{"compound": "Mo3N2", "space_group": "R3m", "method": "LDA", "density of states N(E) averaged over approximately EF ± 0.2 eV [states/eV per atom]": 0.537}
{"compound": "tetragonal O3W", "space_group": "P4/nmm", "system": "[110] axis strained uniaxially by +1%", "method": "PET-MAD-S 1.6 (machine-learned potential)", "mean atomic volume [A^3/atom]": 14.0, "experiment": "unstrained O3W (P4/nmm): volume = 13.83 Å³/atom (diffraction)"}
{"compound": "ISbW", "space_group": "P-6m2", "method": "rev-vdW-DF2", "mean atomic volume [A^3/atom]": 24.1}
{"compound": "B2 TiZn", "space_group": "Pm-3m", "method": "PBEsol", "cell length a [Å]": 3.099, "crystallographic density Dx [g/cm^3]": 6.316, "mean NN distance [Å]": 2.684, "shortest interatomic distance involving Zn [Å]": 2.684, "experiment": "a = 3.146 Å (B2 (CsCl type))"}